Calculated properties

Task: estimate the HSE06+D3 result for a Zn(Hg) center in cinnabar-type HgO (1/12 substitution).
Answer: calculated max. energy gap near EF 2.302 eV and calculated energy gap between occupied and unoccupied states 2.302 eV
Measurements on undoped HgO (Pnma) find a band gap of 1.9 eV (powder).

Q: What does WC give for a neutral v(Sc) center in scandium indium gallium nitride ScInGa2N4 in R-3m, No. 166 (periodic cell with 32 atoms) (remark: doubtful: the moment doesn't fit the electron count, so bands are partly filled on this k-mesh)?
A: The calculated max. energy gap near EF is 1.103 eV and the calculated energy gap between occupied and unoccupied states is 0.000 eV.

Q: What does DSH give for a S(O) center (site 4 of 8) in strontium calcium hafnium oxide SrCa3Hf4O12 in Pm, No. 6 (1/24 substitution)?
A: The calculated max. energy gap near EF is 6.510 eV and the calculated energy gap between occupied and unoccupied states is 6.510 eV.

Task: estimate the DFT-HSE06 result for Ni substituting for Cu in CaScCuSe3 in Cmcm (1 in 6) (remark: doubtful: the cell isn't fully relaxed).
Answer: calculated max. energy gap near EF 1.429 eV, calculated energy gap between occupied and unoccupied states 1.429 eV, total spin magnetic moment of the cell 1 Bohr magnetons and maximum site-projected spin moment 0.937 Bohr magnetons

Task: estimate the DFT-HSE06 result for Ga7P6Sb in R3m.
Answer: calculated max. energy gap near EF 0.647 eV and calculated energy gap between occupied and unoccupied states 0.647 eV

Task: estimate the HSE06+D3(BJ) result for the scandium selenide Sc2Se3 in R-3m, No. 166.
Answer: calculated max. energy gap near EF 1.989 eV and calculated energy gap between occupied and unoccupied states 1.989 eV
In experiments on Sc2Se3 (Fddd), the band gap is 2.13 eV.

Task: estimate the DFT-HSE06 result for a Sn(Sb) center in Sr2SbBr in R-3m, No. 166 (1/7 substitution).
Answer: calculated max. energy gap near EF 0.569 eV, calculated energy gap between occupied and unoccupied states 0.418 eV, total spin magnetic moment of the cell 1 Bohr magnetons and maximum site-projected spin moment 0.286 Bohr magnetons

Q: What does DFT-HSE06 give for MgB7 in Imma?
A: The calculated max. energy gap near EF is 2.168 eV and the calculated energy gap between occupied and unoccupied states is 2.168 eV.
As measured, it has a band gap of 1.9 eV (single crystal, UV-vis spectroscopy).

Q: What does DFT-r2SCAN give for a neutral Br(I) center in Ba2F2BrI in P4mm, No. 99 (periodic cell with 24 atoms)?
A: The calculated max. energy gap near EF is 4.990 eV and the calculated energy gap between occupied and unoccupied states is 4.990 eV.

Q: What does DFT-HSE06 give for Al2SnO5 in Cmcm?
A: The calculated max. energy gap near EF is 5.190 eV and the calculated energy gap between occupied and unoccupied states is 5.190 eV.

Q: What does DFT-HSE06 give for a neutral As(P) center in Ga4PAs2Sb in Amm2, No. 38 (periodic cell with 32 atoms)?
A: The calculated max. energy gap near EF is 0.567 eV and the calculated energy gap between occupied and unoccupied states is 0.567 eV.

Q: What does DFT-HSE06 give for a Ba(Na) center in sodium carbide NaC in Immm, No. 71 (1/16 substitution) (remark: doubtful: the moment doesn't fit the electron count, so bands are partly filled on this k-mesh)?
A: The calculated max. energy gap near EF is 3.901 eV, the calculated energy gap between occupied and unoccupied states is 0.000 eV, the total spin magnetic moment of the cell is 0.750 Bohr magnetons and the maximum site-projected spin moment is 0.060 Bohr magnetons.

Q: What does DFT-HSE06 give for a Ni(Al) center in aluminum germanide Al6Ge5 in R-3c, No. 167 (1/24 substitution)?
A: The calculated max. energy gap near EF is 0.252 eV and the calculated energy gap between occupied and unoccupied states is 0.000 eV.

Task: estimate the DFT-r2SCAN result for a Cl(I) center in SrFeO6I in P312, No. 149 (1/6 substitution) (remark: not the ground state).
Answer: calculated max. energy gap near EF 0.947 eV and calculated energy gap between occupied and unoccupied states 0.947 eV

Q: What does DFT-HSE06 give for the lanthanum yttrium thallium sulfide LaYTl2S4 in P2/m, No. 10?
A: The calculated max. energy gap near EF is 2.251 eV and the calculated energy gap between occupied and unoccupied states is 2.251 eV.

Task: estimate the r²SCAN+rVV10 result for orthorhombic perovskite ScAlO3.
Answer: calculated max. energy gap near EF 5.210 eV and calculated energy gap between occupied and unoccupied states 5.210 eV

Q: What does DFT-HSE06 give for an As(S) center (site 3 of 3) in ordered SnS1.5Se0.5 in Cm, No. 8 (with 8.33% arsenic)?
A: The calculated max. energy gap near EF is 0.780 eV, the calculated energy gap between occupied and unoccupied states is 0.000 eV, the total spin magnetic moment of the cell is 1 Bohr magnetons and the maximum site-projected spin moment is 0.260 Bohr magnetons.

Q: What does DFT-HSE06 give for a Ga(Zn) center in BaZn2B2O6 in P-1, No. 2 (1/6 substitution)?
A: The calculated max. energy gap near EF is 4.439 eV and the calculated energy gap between occupied and unoccupied states is 0.000 eV.

Task: estimate the TPSSh result for a neutral v(O) center (3-fold site) in potassium lanthanum tantalum oxide KLa2TaO6 in R3, No. 146 (periodic cell with 30 atoms) (remark: doubtful: the cells may differ in a second way, such as a distortion that only some of them made, so their differences needn't come from the stated change).
Answer: calculated max. energy gap near EF 3.088 eV and calculated energy gap between occupied and unoccupied states 0.897 eV

Q: What does B3PW91 give for BaHBr2 in P2/m, No. 10?
A: The calculated max. energy gap near EF is 6.271 eV and the calculated energy gap between occupied and unoccupied states is 6.271 eV.

Task: estimate the DFT (LDA) result for TiSn4S10 in P-3m1.
Answer: calculated max. energy gap near EF 0.359 eV and calculated energy gap between occupied and unoccupied states 0.359 eV

Task: estimate the DD-r²SCANH result for Al substituting for Zn (4-fold site) in LaZn3N3 in P63/mmc (1 in 18).
Answer: calculated max. energy gap near EF 0.844 eV and maximum site-projected spin moment 0.102 Bohr magnetons

Q: What does TASK give for a neutral Hf interstitial in RaHfS3 in Pm (30-atom cell) (remark: doubtful: the moment doesn't fit the electron count, so bands are partly filled on this k-mesh)?
A: The calculated max. energy gap near EF is 0.491 eV and the calculated energy gap between occupied and unoccupied states is 0.000 eV.

Task: estimate the DFT-HSE06 result for a neutral v(Cl) center (next to 3 Mg) in magnesium silver chloride MgAgCl3 in P21/m, No. 11 (periodic cell with 40 atoms) (remark: doubtful: a missing or small moment may come from starting with too little spin, or none).
Answer: calculated max. energy gap near EF 3.894 eV and calculated energy gap between occupied and unoccupied states 0.000 eV

Q: What does DFT-r2SCAN give for the scandium silver vanadium oxide ScAgV2O7 in C2, No. 5?
A: The calculated max. energy gap near EF is 2.107 eV and the calculated energy gap between occupied and unoccupied states is 2.107 eV.

Q: What does DFT (LDA) give for WMoSTe3 in Cm, No. 8?
A: The calculated max. energy gap near EF is 0.327 eV and the calculated energy gap between occupied and unoccupied states is 0.327 eV.

Q: What does SCAN+rVV10 give for a Pb(In) center (site 2 of 2) in In3Al3B2N8 in Cmm2, No. 35 (1/6 substitution) (remark: doubtful)?
A: The calculated max. energy gap near EF is 0.215 eV.

Q: What does DFT-HSE06 give for Sc substituting for Ni in Ni2GeO4 in Fd-3m (1 in 8) (remark: doubtful: the moment doesn't fit the electron count, so bands are partly filled on this k-mesh)?
A: The calculated max. energy gap near EF is 3.498 eV, the calculated energy gap between occupied and unoccupied states is 0.000 eV, the total spin magnetic moment of the cell is 13.25 Bohr magnetons and the maximum site-projected spin moment is 1.726 Bohr magnetons.

Task: estimate the DFT-HSE06 result for a Mn(Li) center in LiNiSO4F in P-1, No. 2 (1/4 substitution) (remark: doubtful: the run may have ended in a false, metastable or unconverged electronic or spin state).
Answer: calculated max. energy gap near EF 2.180 eV, calculated energy gap between occupied and unoccupied states 2.180 eV, total spin magnetic moment of the cell 6 Bohr magnetons and maximum site-projected spin moment 4.623 Bohr magnetons

Q: What does DFT (LDA) give for a Br(Te) center in Sb2Se2Te in R3m, No. 160 (1/7 substitution)?
A: The calculated max. energy gap near EF is 0.406 eV and the calculated energy gap between occupied and unoccupied states is 0.000 eV.

Task: estimate the DD-r²SCANH result for a N(S) center in rubidium thallium sulfide RbTlS in P3m1, No. 156 (1/9 substitution).
Answer: calculated max. energy gap near EF 2.114 eV, calculated energy gap between occupied and unoccupied states 2.114 eV, total spin magnetic moment of the cell 1 Bohr magnetons and maximum site-projected spin moment 0.593 Bohr magnetons

Q: What does DFT-HSE06 give for a Te(Ta) center in lanthanum tantalum oxide LaTaO4 in Cmc21, No. 36 (1/4 substitution)?
A: The calculated max. energy gap near EF is 2.018 eV, the calculated energy gap between occupied and unoccupied states is 1.092 eV, the total spin magnetic moment of the cell is 1 Bohr magnetons and the maximum site-projected spin moment is 0.181 Bohr magnetons.